{"formula": "c-Na₃PSe₄", "xc": "PBE", "cell volume per atom [Å^3/atom]": 25.2}
{"formula": "InVSe₄", "sg": "Cmmm", "case": "P = 5 GPa", "xc": "LDA", "cell volume per atom [Å^3/atom]": 21.7}
{"formula": "RbKTiCl₆", "sg": "F4̄3m", "xc": "PET-OMAD-S (machine-learned potential)", "cell volume per atom [Å^3/atom]": 26.3}
{"formula": "GeSi₉", "sg": "Cm", "xc": "GFN1-xTB (tight binding)", "cell volume per atom [Å^3/atom]": 22.2}
{"formula": "rutile WO₂", "case": "ε_biax = +0.8% in the (001) plane", "xc": "PBE", "cell volume per atom [Å^3/atom]": 11.4, "experiment": "unstrained WO2 (P21/c): volume = 11.09 Å³/atom (diffraction)"}
{"formula": "La₃Ta₂N₃O₄", "sg": "I4̄m2", "xc": "PBEsol", "cell volume per atom [Å^3/atom]": 13.9}
{"formula": "SnPtS₂Te₂", "sg": "P2/m", "case": "ε_biax = -0.75% in the (001) plane", "xc": "PET-OMAD-S (machine-learned potential)", "cell volume per atom [Å^3/atom]": 23.4}
{"formula": "In₃NPAs", "sg": "Cm", "xc": "MACE-MPA-0 (machine-learned potential)", "cell volume per atom [Å^3/atom]": 23.3}
{"formula": "Ba₄Bi₃", "sg": "I4̄3d", "case": "ε_biax = -1.5% in the (111) plane", "xc": "CHGNet 0.3.0 (machine-learned potential)", "cell volume per atom [Å^3/atom]": 44.7, "experiment": "unstrained Ba4Bi3 (I-43d): volume = 41.94 Å³/atom (diffraction)"}
{"formula": "Mn₂AgAl", "sg": "P4/mmm", "case": "in the ferromagnetic phase", "xc": "PBEsol", "cell volume per atom [Å^3/atom]": 14.0}
{"formula": "Sr2PbTiO6", "sg": "P4/mmm", "xc": "PBE", "cell volume per atom [Å^3/atom]": 14.0}
{"formula": "Ti₃Mo₃Co₇", "sg": "R3m", "case": "ε_biax = +1.5% in the (112̄0) plane", "xc": "EAM (force field)", "cell volume per atom [Å^3/atom]": 14.0}
{"formula": "Ni", "case": "NSP calculation", "xc": "LDA", "cell volume per atom [Å^3/atom]": 10.0, "experiment": "Ni (Fm-3m): volume = 10.94 Å³/atom (diffraction)"}
{"formula": "SrCu₂O₂", "sg": "I4₁/amd", "case": "ε_biax = +1% in the (001) plane", "xc": "PBE", "cell volume per atom [Å^3/atom]": 15.4}
{"formula": "ErPt₅", "sg": "P6/mmm", "case": "uniaxial [112̄0] strain of -0.8%", "xc": "MACE-MPA-0 (machine-learned potential)", "cell volume per atom [Å^3/atom]": 18.3}
{"formula": "TiSi₂O₆", "sg": "C222", "case": "P = 6 GPa", "xc": "MACE-MPA-0 (machine-learned potential)", "cell volume per atom [Å^3/atom]": 15.1}